First-principles data

layered α-AlLiO$_2$ / PBEsol / theoretical electronic band gap 6.37 eV
Si2N2O (Cmc21), (110) surface, 4.7 Å film / PBE+D3(BJ) (remark: doubtful: it includes the strain energy of another functional's geometry) / surface energy per unit area 2.00 J/m^2
HfN (Immm) / PBEsol / volume per atom 11.3 Å³/atom [measured: HfN (Fm-3m): volume 11.53 Å³/atom (diffraction)]
cobalt nickel silicide (CoNi$_3$Si$_8$) (Pmmm) / optB88-vdW / N(E) within ~0.4 eV of E$_F$ 0.214 states/eV per atom
NaCl-type BaS (110) surface, t$_{film}$ = 13.7 Å / r²SCAN / theoretical E$_g$ (direct) 2.359 eV [measured: bulk BaS (NaCl structure, Fm-3m): smallest direct gap 3.94 eV (2 K, at X)]
cubic GaV$_4$S$_8$ (001) surface, t$_{film}$ = 14.6 Å / r²SCAN / N(E) within ~0.2 eV of E$_F$ 0.230 states/eV per atom / spin polarization around the Fermi energy -56.03 % / maximum local spin moment 1.569 μ_B
Ni$_2$CoTi$_3$GeSi$_2$ (Pm) / r²SCAN / N(E) within ~0.4 eV of E$_F$ 0.655 states/eV per atom
TaMo intermetallic (Cmmm), (100) slab, t$_{film}$ = 11.2 Å / PBEsol / work function 4.00 eV
Ta2W2C3N (Fmm2) / MACE-MPA-0 (machine-learned potential) / heat of formation -0.33 eV atom⁻¹
NiSiAs (F-43m) / LAK / N(E) within ~0.4 eV of E$_F$ 0.503 states/eV per atom
MoWSe$_3$Te (P3m1), arsenic incorporated on the tellurium sublattice (AsTe), 1/4 substitution / rev-vdW-DF2 / theoretical maximum gap around the Fermi energy 0.683 eV / theoretical energy gap between occupied and unoccupied states 0.000 eV
copper indium gallium oxide (Cu$_2$InGaO$_4$) (P-3m1) / PBEsol / heat of formation -1.25 eV atom⁻¹